DFT results

[sX-LDA] RbH4VO2F4 [C2/c], Va(O)^0, calculated in a cell of 24 atoms (remark: doubtful): computed max. energy gap near EF = 4.548 eV
[hybrid DFT (HSE06)] Bi2Si3O9 [P63/m]: computed max. energy gap near EF = 5.084 eV, computed energy of the lowest unoccupied state relative to the highest occupied state = 5.084 eV
[DD-r2SCANH] Ge4SSe3 [P21/m], neutral Se vacancy (site 1 of 3), 32-atom cell: computed max. energy gap near EF = 0.989 eV, computed energy of the lowest unoccupied state relative to the highest occupied state = 0.989 eV [lab value: GeS0.25Se0.75 (alloy, Pnma): band gap = 1.27 eV (nanostructure, diffuse reflectance)]
[hybrid DFT (HSE06)] BaAl2S4 [P4/nbm], neutral Al interstitial, 28-atom cell: computed max. energy gap near EF = 2.015 eV, computed energy of the lowest unoccupied state relative to the highest occupied state = 1.117 eV, net spin magnetisation per cell = 1 μB [lab value: undoped BaAl2S4 (cubic, Pa-3): band gap = 4.1 eV]
[mBJ] Na2Li2ZrO4 [C2/m], Li(i)^0, calculated in a cell of 27 atoms: computed max. energy gap near EF = 3.507 eV, computed energy of the lowest unoccupied state relative to the highest occupied state = 1.019 eV
[hybrid DFT (HSE06)] Ba6ZrS8 [Fm-3m]: computed max. energy gap near EF = 3.163 eV, computed energy of the lowest unoccupied state relative to the highest occupied state = 3.163 eV
[hybrid DFT (HSE06)] Ba3In2P4 [C2/c], Ga(In), site fraction 1/8: computed max. energy gap near EF = 1.830 eV, computed energy of the lowest unoccupied state relative to the highest occupied state = 1.830 eV
[HSE06+D3(BJ)] InAt3 [C2/m]: computed max. energy gap near EF = 1.534 eV, computed energy of the lowest unoccupied state relative to the highest occupied state = 1.534 eV
[TM] InAlCl6, Se(Cl) in a sheet, site fraction 1/24 (remark: doubtful): computed max. energy gap near EF = 2.482 eV
[r2SCAN0] two-layer pseudowollastonite (calcium metasilicate) [C2/c], In(Ca) (site 2 of 2), site fraction 1/6: computed max. energy gap near EF = 3.058 eV, computed energy of the lowest unoccupied state relative to the highest occupied state = 2.587 eV, net spin magnetisation per cell = 1 μB, maximum local spin moment = 0.227 μB
[MN12-SX] delafossite LaCuO2 [R-3m], Se substituting for O, 1 in 16: computed max. energy gap near EF = 3.375 eV, computed energy of the lowest unoccupied state relative to the highest occupied state = 3.375 eV
[hybrid DFT (HSE06)] Sn3Si4Ge7 [Imm2], Al(Si) (site 4 of 4), site fraction 1/8: computed max. energy gap near EF = 0.486 eV, computed energy of the lowest unoccupied state relative to the highest occupied state = 0.000 eV
[B1WC] IrAlF6 [R-3]: computed max. energy gap near EF = 4.005 eV, computed energy of the lowest unoccupied state relative to the highest occupied state = 4.005 eV
[HSE06+D3(BJ)] CdZnI4 [P-4m2], Cu(Zn), site fraction 1/4: computed max. energy gap near EF = 2.881 eV, computed energy of the lowest unoccupied state relative to the highest occupied state = 0.000 eV
[hybrid DFT (HSE06)] NaAlP2S6 [Fdd2], Vac(S)^0 (site 1 of 3), calculated in a cell of 40 atoms: computed max. energy gap near EF = 3.609 eV, computed energy of the lowest unoccupied state relative to the highest occupied state = 3.609 eV
[PBEsol+D3(BJ)] K2SiAs2 [Ibam], Se substituting for As, 1 in 12: computed max. energy gap near EF = 0.557 eV, computed energy of the lowest unoccupied state relative to the highest occupied state = 0.173 eV
[DFT (PBEsol)] lead zirconium oxide [Imma], Y(Zr), site fraction 1/6: computed max. energy gap near EF = 1.935 eV, computed energy of the lowest unoccupied state relative to the highest occupied state = 0.000 eV
[DD-r2SCANH] rock salt gallium(III) nitride [Fm-3m]: computed max. energy gap near EF = 2.136 eV, computed energy of the lowest unoccupied state relative to the highest occupied state = 2.136 eV [lab value: GaN (P63mc): band gap = 3.4 eV (bulk)]
[hybrid DFT (HSE06)] Mg3Cd3S4Te2 [Pm], Vac(S)^0 (next to 3 Cd and 1 Mg), calculated in a cell of 24 atoms: computed max. energy gap near EF = 1.365 eV, computed energy of the lowest unoccupied state relative to the highest occupied state = 1.365 eV
[SCAN0] KBa2O6I [R-3]: computed max. energy gap near EF = 5.814 eV, computed energy of the lowest unoccupied state relative to the highest occupied state = 5.814 eV
[evGW0@PBEsol] chalcopyrite ZnGeAs2 [I-42d], Br substituting for As, 1 in 16: computed max. energy gap near EF = 0.588 eV, computed energy of the lowest unoccupied state relative to the highest occupied state = 0.588 eV [lab value: undoped ZnGeAs2 (chalcopyrite, I-42d): band gap = 1.15 eV (300 K)]
[hybrid DFT (HSE06)] Ga2AlB2P5 [Cm], Sn(Ga) (site 2 of 2), site fraction 1/10: computed max. energy gap near EF = 1.307 eV, computed energy of the lowest unoccupied state relative to the highest occupied state = 0.000 eV
[DFT (r2SCAN)] magnesium boron nitride [P4/mmm], Vac(B)^0, calculated in a cell of 56 atoms: computed max. energy gap near EF = 0.720 eV, computed energy of the lowest unoccupied state relative to the highest occupied state = 0.000 eV
[DD-RSH-CAM] Ba2BiNbO6 [R3]: computed max. energy gap near EF = 4.944 eV, computed energy of the lowest unoccupied state relative to the highest occupied state = 4.944 eV [lab value: Ba2BiNbO6 (double perovskite, R-3): band gap = 2.8 eV (film, 300 K, UV-vis-NIR absorption)]